{"compound": "Li2CdSiTe4", "space_group": "I-4", "system": "+4.5% shear strain between [100] and [001]", "method": "PBE", "remark": "doubtful", "average electron effective mass [m_0]": 0.61}
{"compound": "TiO2", "space_group": "P6222", "measured": "TiO2 (rutile, P42/mnm): size of the birefringence 0.275 (at 589 nm)", "method": "PBEsol", "remark": "doubtful", "birefringence n_∥ − n_⊥ relative to the optic axis": 0.036}
{"compound": "wurtzite InN", "measured": "InN (F-43m): highest zone-centre phonon 457 cm⁻¹ (film, Raman scattering)", "method": "PBEsol", "remark": "without LO-TO splitting", "maximum zone-center phonon frequency (no LO-TO splitting) [cm-1]": 562}
{"compound": "MoS4V", "space_group": "P-6m2", "method": "PBE+D3(BJ)", "average volume per atom [Å3/atom]": 16.9}